First-principles data

Formula; Symmetry; System; Method; Remark; Result; experiment
cesium bromide (CsBr₂); C2/m, #12; -; r2SCAN; -; "calculated density 3.579 g/cm³; average nearest-neighbor distance 3.018 Å; cell length a 6.999 Å; unit-cell parameter b 6.998 Å; lattice parameter c 11.62 Å; conventional-cell β 107.3 deg"; -
CsN3; R-3m; -; r2SCAN; -; electron band mass 0.82 m_e; -
Nb₃CoMo₄ intermetallic; P4/mmm, #123; -; r2SCAN; -; "calculated density 9.388 g/cm³; average nearest-neighbor distance 2.725 Å; cell length a 3.204 Å; lattice parameter c 12.43 Å; mean distance between the cobalt site and the 8 closest atoms 2.653 Å"; -
InGaGe2O7; Imma; -; LDA; -; hole effective mass (harmonic mean over directions) 1.606 m_e; -
PtPd₂Mg intermetallic; P4/mmm, #123; -; r2SCAN; -; "calculated density 11.80 g/cm³; average nearest-neighbor distance 2.775 Å; cell length a 3.949 Å; lattice parameter c 3.898 Å; mean distance between the magnesium site and the 12 closest atoms 2.781 Å"; -
nickel niobium telluride (NiNbTe); P3m1, #156; -; BEEF-vdW; -; Θ_D (elastic) 234.6 K; -
palladium silver oxide (PdAgO₂); Pmmm, #47; biaxial ε_∥ = +2%, (001) plane; BEEF-vdW; -; atomic volume 14.8 Å^3/atom; -
Mg₄AlSn intermetallic; P4/mmm, #123; -; r2SCAN; -; "calculated density 2.685 g/cm³; average nearest-neighbor distance 2.881 Å; cell length a 4.714 Å; lattice parameter c 6.761 Å; mean distance between the aluminum site and the 8 closest atoms 2.872 Å"; -
CrP; I41md; on the lattice of VP; HSE06; -; "DOS within ~0.2 eV of E_F 0.309 states/eV per atom; spin polarization near the Fermi level -24.61 %; largest atomic spin magnetic moment 1.690 μB"; -
ordered In₀.₂₅Ga₀.₇₅P; Amm2, #38; in the InGa₃As₄ lattice; HSE06; -; computed VBM–CBM gap 1.27 eV; -
VRuPt2; P4/mmm; -; PBEsol+DMFT; -; "largest lasting magnetic moment of any d shell in the paramagnetic regime 0.450 μB; largest instantaneous d-shell magnetic moment 1.900 μB; quasi-particle mass in units of the bare band mass 1.328"; -
Ag1 B2 Cu1 O4; C2, #5; -; MACE-MPA-0+D3(BJ) (machine-learned potential); -; "VRH shear modulus G 23.89 GPa; E_Hill 64.47 GPa; highest zone-center phonon frequency of the computed cell 1113 1/cm; mixing enthalpy with respect to C2/c AgBO₂ and C2/c CuBO₂ 20.50 meV/atom; Poisson's ratio (Voigt–Reuss–Hill average) 0.349; v_L (polycrystal) 4.777 km/s"; -
lanthanum copper arsenide (LaCuAs); P-6m2, #187; -; PBEsol; -; "Drude ħω_p (c-axis component) 2.937 eV; direction-averaged ρλ 14.60 10⁻¹⁶ Ω m²; ab-plane ρ × λ 13.36 10⁻¹⁶ Ω m²; product of resistivity and electron mean free path along the c direction 17.96 10⁻¹⁶ Ω m²; Poisson's ratio (Voigt–Reuss–Hill average) 0.232; v_L (polycrystal) 4.897 km/s"; -
B5N4Sb; I-4; -; r2SCAN; without LO-TO splitting; highest optical phonon frequency at Γ 1007 1/cm; -
magnesium mercury telluride (MgHg₆Te₇); R3m, #160; -; PBEsol+D3(BJ); -; computed VBM–CBM gap 0.00 eV; -
Bi3 Sb1 Se2 Te4; R3m, #160; -1.5% [1-100] uniaxial strain; PET-OMat-S+D3(BJ) (machine-learned potential); -; atomic volume 31.4 Å^3/atom; -
Ag1 As1 Te2 Tl2; I-4m2, #119; -; r2SCAN+SOC; -; atomic volume 33.5 Å^3/atom; -
MgHfIrIn intermetallic; F-43m, #216; -; PBEsol; -; formation energy from the elements -0.37 eV atom⁻¹; -
yttrium gallium fluoride (YGaF₆); Fm-3m, #225; (001)-plane biaxial strain: +2%, cell clamped out of plane; r2SCAN; -; computed VBM–CBM gap 7.29 eV; -
NiV2O6; C2/m; -; HSE06; -; largest atomic spin magnetic moment 1.612 μB; -
wurtzite BeS; P63mc; +2% biaxial strain in the (0001) plane; AM05; -; computed VBM–CBM gap 3.77 eV; unstrained BeS (F-43m): band gap = 5.5 eV
LaAg₂Al₂ intermetallic; I4/mmm, #139; +1% [110] uniaxial strain; LDA; -; "DOS within ~0.2 eV of E_F 0.618 states/eV per atom; E_strain 0.400 meV/atom; longitudinal stress in uniaxial tension (+) or compression (−) 0.668 GPa"; -
F2 O2 Sb1 Y1; P-4m2, #115; -; PBEsol; -; "minimum optical phonon frequency ω_min at the Γ point (imaginary modes negative) -86.86 1/cm; strong-absorption onset (α = 10 μm⁻¹) 3.235 eV; optical reflectance for 589 nm light 18.82 %; index of refraction at 589 nm 2.533; imaginary refractive index (589 nm) 0.000; index of refraction at 193 nm 2.377"; -
RbLiGa2S4; I-4; +1% biaxial strain in the (100) plane; HSE06; -; minimum optical phonon frequency ω_min at the Γ point (imaginary modes negative) 47.29 1/cm; -
tantalum zirconium carbide (Ta₄Zr₂C₃); P3m1, #156; -; HSE06; -; DOS within ~0.2 eV of E_F 0.629 states/eV per atom; -
ordered BaSe₀.₂₅Te₀.₇₅; Cmmm, #65; biaxial ε_∥ = -1.6%, (001) plane; r2SCAN; -; atomic volume 41.3 Å^3/atom; -
CaZrIr₂ intermetallic; P4/mmm, #123; biaxial ε_∥ = -4.5%, (001) plane; PBEsol; without LO-TO splitting; highest optical phonon frequency at Γ 251 1/cm; -
Bi1 Ge1 Se1 Te2; C2, #5; -; rVV10; without LO-TO splitting; highest optical phonon frequency at Γ 272 1/cm; -
Zn₂Ga intermetallic; P-3m1, #164; -; PBEsol; -; formation energy from the elements 0.03 eV atom⁻¹; -
ordered Mg₀.₂₅Zn₀.₇₅O; P-4m2, #115; -; PBEsol; -; computed lowest direct bandgap 1.165 eV; Mg0.25Zn0.75O (alloy, wurtzite, P63mc): band gap = 3.8 eV (film, 300 K, optical absorption)
Ti5Mn3Ge4; C2/m; -; r2SCAN; doubtful; net magnetization 0.52 Bohr magnetons per atom; -
SnGe7C4; P3m1; -0.5% uniaxial strain along [11-20]; PET-MAD-S 1.6 (machine-learned potential); -; atomic volume 15.8 Å^3/atom; -